{"compound": "ordered AlAs₀.₂₅Sb₀.₇₅", "space_group": "I4̄2m", "system": "tin substituting for aluminum (SnAl) (site 1 of 2), substitution level 1/16", "method": "HSE06 hybrid DFT", "theoretical widest gap near the Fermi level [eV]": 1.030, "theoretical gap between filled and empty levels [eV]": 0.000}
{"compound": "ordered In₀.₅Ga₀.₅BN₂", "space_group": "I4̄2m", "method": "r2SCAN meta-GGA", "theoretical widest gap near the Fermi level [eV]": 2.365, "theoretical gap between filled and empty levels [eV]": 2.365}
{"compound": "BaZnCO3F2", "space_group": "P63/m", "method": "HISS", "theoretical widest gap near the Fermi level [eV]": 8.293, "theoretical gap between filled and empty levels [eV]": 8.293}
{"compound": "SrThBr6", "system": "sheet", "method": "HSE06 hybrid DFT", "theoretical widest gap near the Fermi level [eV]": 3.822, "theoretical gap between filled and empty levels [eV]": 3.822}
{"compound": "ordered Cd₀.₇₅Zn₀.₂₅Te", "space_group": "Pm", "method": "SCAN0", "theoretical widest gap near the Fermi level [eV]": 2.456, "theoretical gap between filled and empty levels [eV]": 2.456}
{"compound": "AgCd₂InSe₄", "space_group": "I4̄2m", "method": "revPBE0", "theoretical widest gap near the Fermi level [eV]": 1.874, "theoretical gap between filled and empty levels [eV]": 1.874}
{"compound": "Mg3CdZn4S8", "space_group": "Cm", "system": "Li substituting for Mg (site 2 of 3), 1 in 6", "method": "HSE06 hybrid DFT", "theoretical widest gap near the Fermi level [eV]": 3.354, "theoretical gap between filled and empty levels [eV]": 0.000}
{"compound": "Cd₄Zn₃S₄Se₃", "space_group": "R3m", "method": "revTPSS", "theoretical widest gap near the Fermi level [eV]": 0.895, "theoretical gap between filled and empty levels [eV]": 0.895}
{"compound": "SrCaAgBi", "space_group": "F4̄3m", "system": "tin substituting for bismuth (SnBi), substitution level 1/8", "method": "HSE06 hybrid DFT", "remark": "doubtful", "theoretical widest gap near the Fermi level [eV]": 0.280, "theoretical gap between filled and empty levels [eV]": 0.000}
{"compound": "ordered W₀.₅Mo₀.₅Se₀.₅Te₁.₅", "system": "neutral missing tellurium atom (VTe) (site 1 of 3) in a sheet, supercell of 36 atoms", "method": "r2SCAN meta-GGA", "theoretical widest gap near the Fermi level [eV]": 0.959, "theoretical gap between filled and empty levels [eV]": 0.959}
{"compound": "LaTa₃O₉", "space_group": "Pnma", "system": "neutral tantalum on the lanthanum site (TaLa), supercell of 52 atoms", "method": "HSE06 hybrid DFT", "theoretical widest gap near the Fermi level [eV]": 2.472, "theoretical gap between filled and empty levels [eV]": 0.000, "measured": "undoped LaTa3O9 (perovskite): band gap = 3.87 eV"}
{"compound": "cubic strontium titanate", "system": "manganese substituting for titanium (MnTi), substitution level 1/8", "method": "mBJ", "theoretical widest gap near the Fermi level [eV]": 2.474, "theoretical gap between filled and empty levels [eV]": 2.474, "measured": "undoped SrTiO3 (Pm-3m): band gap = 3.2 eV (298 K)"}
{"compound": "monoclinic aluminum niobate", "method": "DD-r2SCANH", "theoretical widest gap near the Fermi level [eV]": 6.256, "theoretical gap between filled and empty levels [eV]": 6.256}
{"compound": "NaAg₃HfS₄", "space_group": "P4̄3m", "system": "neutral missing hafnium atom (VHf), supercell of 36 atoms", "method": "HISS", "theoretical widest gap near the Fermi level [eV]": 1.787, "theoretical gap between filled and empty levels [eV]": 0.000, "net spin moment of the cell [μB]": 4, "largest spin moment on one atom [μB]": 0.539}
{"compound": "ScMoO₄F", "space_group": "C2/m", "system": "neutral missing scandium atom (VSc), supercell of 28 atoms", "method": "r2SCANh", "theoretical widest gap near the Fermi level [eV]": 2.527, "theoretical gap between filled and empty levels [eV]": 1.759, "net spin moment of the cell [μB]": 3, "largest spin moment on one atom [μB]": 0.744}
{"compound": "tetragonal strontium hafnate", "space_group": "I4/mcm", "system": "carbon substituting for oxygen (CO) (6-fold site), substitution level 1/18", "method": "HSE12", "remark": "doubtful", "theoretical widest gap near the Fermi level [eV]": 2.290, "measured": "undoped SrHfO3 (cubic perovskite, Pm-3m): band gap = 6.1 eV"}
{"compound": "TlCuMnSe₂", "space_group": "I4̄m2", "system": "aluminum substituting for manganese (AlMn), substitution level 1/5", "method": "r2SCAN+rVV10", "remark": "not the ground state", "theoretical widest gap near the Fermi level [eV]": 0.624, "theoretical gap between filled and empty levels [eV]": 0.000}
{"compound": "Al₆C₃N₂", "space_group": "R3̄m", "system": "gallium substituting for aluminum (GaAl) (next to 3 C), substitution level 1/24", "method": "HSE06 hybrid DFT", "theoretical widest gap near the Fermi level [eV]": 0.329, "theoretical gap between filled and empty levels [eV]": 0.329}
{"compound": "ordered Mg₀.₂₅Zn₀.₇₅S₀.₂₅Te₀.₇₅", "space_group": "Amm2", "system": "neutral missing sulfur atom (VS), supercell of 32 atoms", "method": "HISS", "theoretical widest gap near the Fermi level [eV]": 1.970, "theoretical gap between filled and empty levels [eV]": 1.970}
{"compound": "hexagonal gallium(III) sulfide", "space_group": "P6₁", "system": "aluminum substituting for gallium (AlGa) (site 2 of 2), substitution level 1/12", "method": "SCAN0", "theoretical widest gap near the Fermi level [eV]": 3.954, "theoretical gap between filled and empty levels [eV]": 3.954, "measured": "undoped Ga2S3 (Cc): band gap = 2.8 eV"}
{"compound": "ZnAl₂Se₃Te", "space_group": "P1", "method": "HISS", "theoretical widest gap near the Fermi level [eV]": 3.149, "theoretical gap between filled and empty levels [eV]": 3.149}
{"compound": "CoB2SnO6", "space_group": "R-3", "method": "GW (G₀W₀@r2SCAN)", "theoretical widest gap near the Fermi level [eV]": 4.141, "theoretical gap between filled and empty levels [eV]": 4.141}
{"compound": "kesterite copper zinc germanium sulfide", "method": "HSE06 hybrid DFT", "theoretical widest gap near the Fermi level [eV]": 1.963, "theoretical gap between filled and empty levels [eV]": 1.963, "measured": "band gap = 2.25 eV (single crystal, spectroscopic ellipsometry at room temperature)"}
{"compound": "ordered Mg₀.₂₅Hg₀.₂₅Zn₀.₅Se", "space_group": "Cm", "system": "silver substituting for mercury (AgHg), substitution level 1/4", "method": "DFT-LDA", "theoretical widest gap near the Fermi level [eV]": 0.476, "theoretical gap between filled and empty levels [eV]": 0.000}